Calculated properties

BiSb5Se3Te6 [Cm, no. 8], 2D sheet, 1 layer | revPBE+D3(BJ) | ionization potential (IP): 4.85 eV
GaBP2 (11-20) surface [P3m1, no. 156], 8.8 Å film | WC | ionization potential (IP): 4.94 eV
lithium iodide, (001)-cut slab, about 15 Å thick, with Ag for the outermost Li | HSE06@PBE | ionization potential (IP): 5.68 eV
ordered Sc0.6Al0.4N (010) surface [Immm, no. 71], 4.4 Å film | PBE | ionization potential (IP): 3.77 eV
tungstenite (tungsten disulphide) [P63/mmc, no. 194], 2D sheet, 2 layers | LDA | ionization potential (IP): 5.58 eV; vs experiment: WS2 (R3m): ionisation energy 5.74 eV (film, 1 layer)
ordered InP0.4As0.4Sb0.2 (100) surface [I-4m2, no. 119], 4.3 Å film | PBE | ionization potential (IP): 4.63 eV
BaAg2SnS4 (010) surface [I222, no. 23], 7.1 Å film | HSEsol | ionization potential (IP): 6.44 eV
La3YO6 (11-20) surface [P3m1, no. 156], 3.8 Å film | r2SCAN+rVV10 | ionization potential (IP): 4.36 eV
layered lithium cobaltate (11-20) surface, 8.4 Å film | LAK | ionization potential (IP): 4.88 eV
ordered Mg0.25Cd0.25Zn0.5O (11-20) surface [P3m1, no. 156], 8.4 Å film | PBE | ionization potential (IP): 5.64 eV
ScGa3C3 (11-20) surface [P-6m2, no. 187], 8.6 Å film | PBEsol | ionization potential (IP): 4.00 eV
SrCaSi (010) surface [Pnma, no. 62], 9.8 Å film | LDA | ionization potential (IP): 3.06 eV
InGa2AlSb4 [P3m1], (11-20) surface, 6.6 Å film | HSE06+D3(BJ) | ionization potential (IP): 5.33 eV
ordered Sr2Mg0.5Zn0.5N2 (100) surface [Cmmm, no. 65], 8.1 Å film | r2SCAN | ionization potential (IP): 3.21 eV
CsCl-type CsBr [Pm-3m], (110) surface, 12.0 Å film | HSE06@PBE | ionization potential (IP): 6.05 eV; vs experiment: CsBr (Pm-3m): ionisation energy 7.29 eV (photoelectric threshold)
Zn3S2Se (11-20) surface [P3m1, no. 156], 7.7 Å film | HSE06 | ionization potential (IP): 6.59 eV
Ga2AlSb3 (100) surface [Imm2, no. 44], 6.6 Å film | HSEsol | ionization potential (IP): 5.15 eV
GeSSe [P3m1, no. 156], 2D sheet, 3 layers | LAK (remark: doubtful) | ionization potential (IP): 5.76 eV
epsilon-InSe [P-6m2], sheet, 3 layers | LDA | ionization potential (IP): 5.70 eV
HfZrS4 [C2/m], sheet, 1 layer | rev-vdW-DF2 | ionization potential (IP): 6.67 eV
InGaO3, (100) film, about 13 Å thick (on the ordered crystal's own axes) | HSE06@PBE | ionization potential (IP): 7.94 eV
MgScSe2I (100) surface [I-4m2, no. 119], 4.3 Å film | rev-vdW-DF2 | ionization potential (IP): 5.30 eV
ordered AlSe0.5S0.5 (100) surface [Pmn21, no. 31], 11.2 Å film | PBE | ionization potential (IP): 5.28 eV
Sn2GeSSe5 [Cm, no. 8], 2D sheet, 2 layers | HSE06@PBE (remark: doubtful) | ionization potential (IP): 6.42 eV
theta-aluminium oxide (110) surface, 5.7 Å film | PBE | ionization potential (IP): 7.15 eV
indium(III) arsenide (001) surface [Pa-3, no. 205], 7.4 Å film | PBE (remark: doubtful: the cells may differ in a second way, such as a distortion that only some of them made, so their differences needn't come from the stated change) | ionization potential (IP): 5.11 eV; vs experiment: InAs (F-43m): ionisation energy 5.42 eV
ZrTiO4 [C2/m], (100) surface, 12.1 Å film | revPBE | ionization potential (IP): 7.24 eV
wurtzite magnesia (10-10) surface, 8.6 Å film | LDA | ionization potential (IP): 5.77 eV; vs experiment: MgO (Fm-3m): ionisation energy 6.7 eV (MIES)
IrSbS (100) surface [Pmn21, no. 31], 3.8 Å film | LDA | ionization potential (IP): 4.99 eV
SnSi5 (100) surface [I-4m2, no. 119], 5.9 Å film, hydrogen-capped | LDA | ionization potential (IP): 4.63 eV
Bi2Sb2Se3Te3 [Cm], sheet, 2 layers | PBE+D3(BJ) (remark: doubtful) | ionization potential (IP): 5.49 eV
scheelite-type rubidium pertechnetate (001) surface [I41/a, no. 88], 13.1 Å film | PBEsol | ionization potential (IP): 7.50 eV